First-principles data

optB88-vdW predicts that Cd2AsI (space group R3m) (on the lattice of Cd2AsBr) has a shear modulus (Hill average) of 11.21 GPa, a Young's modulus (Hill average) of 30.34 GPa, an elastic constant C11 of 65.01 GPa, an elastic constant C12 of 36.80 GPa, an elastic constant C13 of 15.30 GPa and an elastic constant C33 of 52.61 GPa.
PBE+U predicts that Li4TiVO6 (space group C2/c) has a net moment of 0.08 μB per atom.
r2SCAN meta-GGA gives LiPdCoF6 (space group P4_2nm) a largest spin moment on one atom of 2.860 μB.
DFT (PBEsol) predicts that SnSi2O6 (space group C222) (+4.5% biaxial strain in the (001) plane) has a longest distance from O to its first shell of neighbours of 1.641 Å and a strain normal to the (001) plane of -6.380 %.
DFT (PBEsol) gives NbMoO5 (space group Amm2) a lattice constant a of 3.795 Å, a lattice constant b of 3.829 Å, a lattice constant c of 12.87 Å, a density of 4.772 g/cm³ and a mean distance to the nearest neighbour of 1.896 Å.
Measurements on La2O3 (C-form, Ia-3) find an optical gap of 5.6 eV (film, onset of strong absorption, UV absorption edge). DFT (PBE) gives hexagonal La2O3 (space group P-3m1) a theoretical smallest direct gap of 3.992 eV.
r2SCAN meta-GGA gives Al2B3N3P2 (space group Cm) a mean electron mass of 0.45 electron masses.
revPBE+D3(BJ) predicts that InAu2Sb3 (space group Imm2) (remark: doubtful: it includes the strain energy of another functional's geometry) has an energy of formation of 0.11 eV per atom.
DFT (PBE) predicts that TaTiO4 (space group Cmmm) has a volume of 11.5 Å³ per atom.
DFT (PBEsol) gives SnH (space group P42/mmc) (remark: without LO-TO splitting) a top optical phonon of 980 cm⁻¹.
rigid-ion Morse (force field) predicts that SnSiO4 (space group P2) ((100) in-plane biaxial strain of +1.2%) has a volume of 15.0 Å³ per atom.
SevenNet-0 (machine-learned potential) predicts that NiAg4 (space group C2/m) has a bulk modulus of 96 GPa.
DFT-LDA predicts that In2PAs (space group P3m1) has a volume of 25.9 Å³ per atom.
DFT (PBEsol) predicts that Fe2CoAl (space group P4/mmm) (applied [110]–[001] shear of +1.5%) has a net moment of 1.36 μB per atom.
DFT (PBEsol) predicts that Cr4MnFeB4 (space group P4/m) (under uniaxial strain of +1.5% in the [001] direction, other dimensions fixed) has a net moment of 0.33 μB per atom.
Experiment gives CaC2 (P-1) a volume of 16.32 Å³/atom (diffraction). PET-OMAD-S (machine-learned potential) gives CaC2-I (space group I4/mmm) a volume of 15.4 Å³ per atom.
PBE0@PBE gives CsSnClIBr (space group P4/mmm) a theoretical band gap of 1.44 eV.
DFT (PBEsol) gives TiWN (space group P3m1) (remark: without LO-TO splitting) a top optical phonon of 612 cm⁻¹.
When CdTe (F-43m) is measured, the bulk modulus is 42.1 GPa. MACE-MPA-0+D3(BJ) (machine-learned potential) gives wurtzite CdTe (space group P63mc) a bulk modulus of 38 GPa.
PBE+U predicts that Sr4CuNiO6 (space group Cmcm) has a net moment of 0.00 μB per atom.
In experiments on BaSe (Fm-3m), the band gap is 3.6 eV. DFT (PBE) gives rock-salt BaSe (space group Fm-3m) a theoretical band gap of 1.97 eV.
DFT (PBEsol) predicts that InGa2AlO6 (space group R3) (under uniaxial strain of +1.5% in the [0001] direction, other dimensions fixed) (remark: doubtful) has a hole mass (harmonic mean over directions) of 1.436 m_e.
SevenNet-l3i5 (machine-learned potential) predicts that Hf4CN3 (space group Pmmm) has a volume of 11.9 Å³ per atom.
DFT (PBE) predicts that AgAuO (space group Cmme) has a theoretical band gap of 0.44 eV.
PBE+D3(BJ) gives V3WS8 (space group Imm2) (with the lattice vectors of Mo3WS8) a mean distance to the nearest neighbour of 2.354 Å and a mean distance from the V site to its 6 nearest neighbours of 2.350 Å.
PBE+D3(BJ) gives NiRhCl6 (space group C2) a density of states within about 0.2 eV of the Fermi level of 0.615 states/eV per atom, a spin polarisation near the Fermi level of 93.82 % and a largest spin moment on one atom of 0.882 μB.
In experiments on unstrained NaS (R-3m), the volume is 26.23 Å³/atom (diffraction). DFT (PBE) predicts that beta-NaS (space group P63/mmc) (+1% uniaxial strain along [0001]) has a volume of 22.8 Å³ per atom.
PBE+D3(BJ) gives PtMoSe2Te2 (space group P3m1) a volume of 22.2 Å³ per atom.
r2SCAN meta-GGA gives Ge5Si11 (space group Pm) ((001) in-plane biaxial strain of -0.5%) a hole mass (harmonic mean over directions) of 0.177 m_e, an energy relative to the unstrained cell of 0.732 meV/atom and a mean in-plane stress, positive in tension of -1.091 GPa.
Measurements on unstrained TiSe2O6 (P21/c) find a volume of 13.75 Å³/atom (diffraction). SevenNet-0 (machine-learned potential) predicts that TiSe2O6 (space group P2_1/c) ((100) in-plane biaxial strain of -3%) has a volume of 14.6 Å³ per atom.
r2SCAN+D3(BJ)-ATM predicts that antifluorite Rb2Se (space group Fm-3m) (+0.8% biaxial strain in the (110) plane) has a lowest optical phonon at the zone centre (negative if imaginary) of 77.20 cm⁻¹, a mean electronic relative permittivity of 3.106 and a long-wavelength refractive index (mean over directions) of 1.762.
GFN1-xTB (tight binding) predicts that WMo2ReSe8 (space group Pmm2) ((010) in-plane biaxial strain of -2%) (remark: doubtful: it relaxed to a cell whose proportions differ from the given one's by over 8%) has a density of states within about 0.4 eV of the Fermi level of 0.246 states/eV per atom, an energy relative to the unstrained cell of 6.928 meV/atom and a mean in-plane stress, positive in tension of -2.755 GPa.